First-principles data

WSb2 (Pnnm, no. 58) | LDA | N(E) within ~0.2 eV of E_F: 0.778 states/eV per atom
HfSi3O8 (C2/m, no. 12), on the lattice of GeSi3O8 | PBE0 | calculated E_g^dir: 6.246 eV
MgGeN2 (P3m1) | r2SCAN | volume per atom: 12 Å^3/atom
WGeO4 (P2/c) | HSE06@PBE | calculated E_g^dir: 3.421 eV
Ni2CoFe (Pmm2, no. 25), -0.5% uniaxial strain along [001] | LDA | volume per atom: 10 Å^3/atom
Al3Ga2P2As3 (Imm2, no. 44), -3% biaxial strain in the (100) plane | PBE | volume per atom: 22 Å^3/atom
SnSiGe2 (I-42d) | BLYP | calculated energy band gap: 0.0 eV
ordered Hf0.2Zr0.8S2 (R-3m, no. 166) | MACE-MPA-0 (machine-learned potential) | volume per atom: 18 Å^3/atom
MnP-type FeAs (Pnma, no. 62), +0.8% biaxial strain in the (001) plane | PBEsol | volume per atom: 13 Å^3/atom [observed: unstrained FeAs (Pnma): volume 13.81 Å³/atom (diffraction)]
Si3C2Ge (P3m1) | rev-vdW-DF2 | cell parameter a: 3.035 Å | c lattice constant: 20.85 Å | D_calc: 3.612 g/cm³ | average nearest-neighbour interatomic distance: 1.984 Å | distance from carbon to the closest atom in its first coordination shell: 1.862 Å | d_max from C to its first coordination shell: 1.913 Å
K4SbTaO6 (P3), -4.5% uniaxial strain along [0001] | PBE | volume per atom: 17 Å^3/atom
SnAg2Br6 (Fm-3m, no. 225) | LDA (remark: without LO-TO splitting) | top zone-centre optical mode: 240 cm⁻¹
WPBr (P-6m2, no. 187), at 1 GPa | LDA | volume per atom: 17 Å^3/atom
Al4Ni3Co (R-3m, no. 166), +3% biaxial strain in the (0001) plane | PBEsol | N(E) within ~0.2 eV of E_F: 0.524 states/eV per atom | total energy per atom referenced to zero strain: 23.89 meV per atom | half-trace of the in-plane stress tensor (compression negative): 10.56 GPa
Al3NiCu (P3m1, no. 156) | PBE (remark: without LO-TO splitting) | top zone-centre optical mode: 373 cm⁻¹
2H-WSSe, +4.5% shear strain between [1-100] and [11-20] | GFN1-xTB (tight binding) | calculated energy band gap: 1.5 eV [observed: WSSe (P3m1): optical gap 1.9 eV (film, 1 layer, 0 K, photoluminescence)]
ZnFe3 (Pm-3m, no. 221), on the lattice of Fe3Ag | PBEsol | average nearest-neighbour interatomic distance: 2.612 Å | mean distance between the zinc site and the 12 closest atoms: 2.612 Å
Sc2YLuO6 (P4/mmm, no. 123) | SevenNet-0 (machine-learned potential) (remark: without LO-TO splitting) | top zone-centre optical mode: 804 cm⁻¹
ordered Sc0.5In0.5N (Cm, no. 8), -3.6% uniaxial strain along [100] | PET-OMAD-S (machine-learned potential) | volume per atom: 12 Å^3/atom
SnZrPb2O6 (P4mm, no. 99), -1% biaxial strain in the (110) plane | PBEsol | cell parameter a: 4.117 Å | c lattice constant: 8.211 Å | D_calc: 8.597 g/cm³ | average nearest-neighbour interatomic distance: 2.136 Å | distance from lead to the closest atom in its first coordination shell: 2.545 Å | d_max from Pb to its first coordination shell: 2.580 Å
Au5Mn2O6 (P-31m, no. 162) | PBE+U | highest spin magnetic moment among all atomic sites: 4.110 Bohr magnetons
TiZrHf2O8 (R3m, no. 160), at 8 GPa | PBEsol | hole eff. mass (directional harmonic avg.): 0.740 mₑ
NiPtCo (I4mm, no. 107) | EAM (force field) | G_Hill: 56.44 GPa | isotropic Young's modulus in the Voigt–Reuss–Hill (VRH) scheme: 154.2 GPa | elastic stiffness constant C11: 291.0 GPa | elastic stiffness constant C12: 138.9 GPa | elastic stiffness constant C13: 175.2 GPa | elastic stiffness constant C33: 197.9 GPa
NiMn2Fe (P4/mmm, no. 123), on the lattice of FePt2Ni | LDA | calculated energy band gap: 0.0 eV
Cd3AlGaSnO8 (Cm) | PBE | calculated energy band gap: 0.6 eV
ordered W0.5Mo0.5N (Pmm2, no. 25), +0.75% uniaxial strain along [100] | SevenNet-0 (machine-learned potential) | volume per atom: 10 Å^3/atom
Sn2ZrBa3O9 (P4/mmm, no. 123) | PBEsol | effective mass of electrons: 0.25 mₑ
Sb2O3 (P-3m1) | AM05 | volume per atom: 14 Å^3/atom [observed: Sb2O3 (Fd-3m): volume 17.17 Å³/atom (diffraction)]
SbBP2 (R3m, no. 160), at 4.5 GPa | TPSS | electronic density of states at the Fermi level N(E_F): 0.241 states/eV per atom | mean magnitude of the group velocity on the Fermi surface: 13.09 10⁵ m/s
In5AlP6 (P3m1) | PBE | formation energy: -0.3 eV/atom
BiAgO2 (R-3m, no. 166) | PBE (remark: doubtful: it includes the strain energy of another functional's geometry) | energy per atom referenced to the P4mm structure: -179.5 meV per atom
SnWSe4 (P-6m2, no. 187) | PBE | N(E) within ~0.2 eV of E_F: 0.320 states/eV per atom